Crystal; Space group; System; Theory; Remark; Result; experiment
Al4Ir2Mn(0001) surface; R-3m, no. 166; 20.1 Å thin film; r²SCAN; -; magnetization M 0.5 Bohr magnetons per atom; -
BaGeOsO6; P312, no. 149; neutral Cu at an interstitial site, 27 atoms per supercell; LDA+U; doubtful: the moment doesn't fit the electron count, so bands are partly filled on this k-mesh; "M_tot per cell 3.419 Bohr magnetons; maximum atom-resolved spin moment 0.871 Bohr magnetons"; -
wolframite-type nickel(II) molybdate; -; Ti on the Mo site, 1-in-8 replacement; r2SCAN0; "not the ground state; doubtful"; theoretical largest energy gap near the Fermi level 1.850 eV; undoped NiMoO4 (P2/c): band gap 1.7 eV (polycrystal, 295 K, optical reflectance edge)
orthorhombic tungsten diphosphide; -; -; r2SCAN+SOC; -; density of states within about 0.2 eV of the Fermi energy 0.172 states/eV per atom; -
Ga3NP2; Imm2; (010) surface, 10.9 Å film; mBEEF; doubtful: it includes the strain energy of another functional's geometry; specific surface energy 0.8 J m⁻²; -
Al5NiCo2(100) surface; I4mm, no. 107; 5.9 Å thin film; r2SCAN+rVV10; -; vacuum work function 4.7 eV; -
Al5Cu; P-3m1, no. 164; neutral Al vacancy (site 2 of 3), Cu-rich limit, 24-atom supercell; MACE-MPA-0 (machine-learned potential); -; defect formation energy 0.7 eV; -
Al4NiRh2Ru(110) surface; P4mm, no. 99; 4.2 Å thin film; HSE06; doubtful: it includes the strain energy of another functional's geometry; specific surface energy 2.3 J m⁻²; -